Calculated properties

With PBEsol, we obtain for FrBe2BO3F2 in R32 (-1% biaxial strain in the (0001) plane) a static ε$_{r}$ of 5.4. With PBEsol, we obtain for CaAg3Ga2 in Cmmm a bulk modulus K of 80 GPa. Calculations on Sr2PtP in Amm2 with PET-OMat-S (machine-learned potential) yield a bulk modulus K of 49 GPa. Calculations on the Au-Zr-Al compound Au$_{2}$ZrAl in P4/mmm, no. 123 (in the Au$_{2}$AgAl lattice) with PBEsol yield a direction-averaged Drude plasma frequency of 6.490 eV, an unscreened plasma energy in the basal plane of 7.233 eV, a free-carrier plasma energy in the c direction of 4.661 eV, a mean ρ$_{0}$ × λ over crystal directions of 8.400 10⁻¹⁶ Ω m², a product of resistivity and electron mean free path in the ab plane of 6.739 10⁻¹⁶ Ω m² and a c-axis resistivity–mean free path product of 16.57 10⁻¹⁶ Ω m². Calculations on the Pd-Al compound PdAl$_{2}$ in Fm$\bar{3}$m, no. 225 (under biaxial strain of +2.4% in the (001) plane) with PET-MAD-S 1.6 (machine-learned potential) (remark: without LO-TO splitting) yield a highest phonon wavenumber at q = 0 (without LO–TO splitting) of 294 cm⁻¹. With r2SCAN+D4, we obtain for AgNCO in Cmcm, no. 63 (under biaxial strain of -0.8% in the (010) plane) a V/N of 14.6 A^3/atom. Calculations on the Ca-La-Ni-Cu compound CaLaNiCu in Amm2, no. 38 (uniaxial strain ε = -3% along [001]) with PBEsol yield a density of states within about 0.2 eV of the Fermi energy of 0.736 states/eV per atom, a mean magnitude of the group velocity on the Fermi surface of 3.546 10⁵ m/s, an energy difference ΔE with respect to the unstrained lattice of 2.753 meV/atom and a stress along the uniaxial loading direction (positive for tension) of -1.329 GPa. Calculations on strontium zinc nitride (SrZn$_{2}$N$_{2}$) in P$\bar{3}$m1, no. 164 with PBEsol (remark: doubtful) yield an average electronic part of the relative permittivity of 10.27 and a direction-averaged n(0) of 3.205. With PBEsol, we obtain for Pb3ZnSTe2Se in Pm (+2.4% uniaxial strain along [001], other dimensions held) a theoretical energy band gap of 0.60 eV. Calculations on orthorhombic Mo2WTiSi8 in Pmmm, orthorhombic with PBEsol yield a lowest zone-centre optic mode frequency (negative when imaginary) of 161.8 cm⁻¹, an electron-phonon coupling strength λ of 0.185 and a mean free path of electrons at 300 K of 13.40 nm. Calculations on Nb3MoS8 in R3m (+1.5% biaxial strain in the (0001) plane) with rVV10 yield a lattice constant a of 6.781 Å, a cell length c of 18.07 Å, a mass density of 4.370 g/cc, an avg. NN distance r$_{NN}$ of 2.481 Å, a min. Nb–1NN distance of 2.492 Å and a longest Nb–X distance (X = first-shell neighbor) of 2.515 Å. With SevenNet-0 (machine-learned potential), we obtain for Ge$_{7}$C in Pmm2, no. 25 (remark: doubtful: it relaxed to a cell whose proportions differ from the given one's by over 8%) a V/N of 19.7 A^3/atom. Calculations on In$_{4}$P$_{3}$Bi in P$\bar{4}$3m, no. 215 (in the In$_{4}$As$_{3}$Bi lattice) with PBEsol+D3 yield a lowest zone-centre optic mode frequency (negative when imaginary) of 46.93 cm⁻¹. With PBEsol, we obtain for Ag2MgGeTe4 in I-4 (remark: doubtful: the gap is so narrow that the bands may be inverted) an electron effective mass m* of 0.04 m₀. When unstrained YTaO4 (C2/c) is measured, the optical gap is 5.0 eV (single crystal, absorption edge from Tauc plots of polarized transmittance). With CAM-B3LYP, we obtain for M'-YTaO$_{4}$ in P2/c, no. 13 (under biaxial strain of +1% in the (100) plane) a theoretical lowest direct bandgap of 9.293 eV. Calculations on ordered CsVBr$_{2.5}$Cl$_{0.5}$ in Amm2, no. 38 with PBEsol (remark: not the ground state) yield a ΔH$_{f}$ of -1.40 eV atom⁻¹. Calculations on francium rubidium tantalum oxide (FrRb$_{2}$TaO$_{4}$) in I$\bar{4}$2m, no. 121 with PBEsol (remark: without LO-TO splitting) yield a highest phonon wavenumber at q = 0 (without LO–TO splitting) of 817 cm⁻¹. With PBEsol, we obtain for magnesium yttrium sulfide (MgY$_{3}$S) in Pm$\bar{3}$m, no. 221 (remark: without LO-TO splitting) a highest phonon wavenumber at q = 0 (without LO–TO splitting) of 403 cm⁻¹. Calculations on potassium thallium oxide (KTlO$_{2}$) in R$\bar{3}$m, no. 166 with HSE06 yield a theoretical energy band gap of 2.11 eV. With GW (G₀W₀@HSE06), we obtain for ordered Mg$_{0.25}$Zn$_{0.75}$S$_{0.75}$Te$_{0.25}$ in P3m1, no. 156 a theoretical energy band gap of 2.03 eV. With r2SCAN, we obtain for YTiB4 in Pmma, #51 (2 + 2 superlattice) a V/N of 10.4 A^3/atom. Calculations on D019 WCo$_{3}$ (uniaxial strain ε = -1% along [0001]) with r2SCAN yield a density of states within about 0.2 eV of the Fermi energy of 0.615 states/eV per atom, a spin polarisation in the vicinity of the Fermi level of 18.74 %, a largest on-site spin moment of 0.675 μB, an energy difference ΔE with respect to the unstrained lattice of 1.661 meV/atom and a stress along the uniaxial loading direction (positive for tension) of -3.769 GPa. With PET-MAD-S 1.6 (machine-learned potential), we obtain for Hf4ZnGa in I422 (remark: without LO-TO splitting) a highest phonon wavenumber at q = 0 (without LO–TO splitting) of 235 cm⁻¹. With r2SCAN, we obtain for lutetium thallium sulfide (LuTlS$_{2}$) in R$\bar{3}$m, no. 166 a lowest zone-centre optic mode frequency (negative when imaginary) of 46.22 cm⁻¹.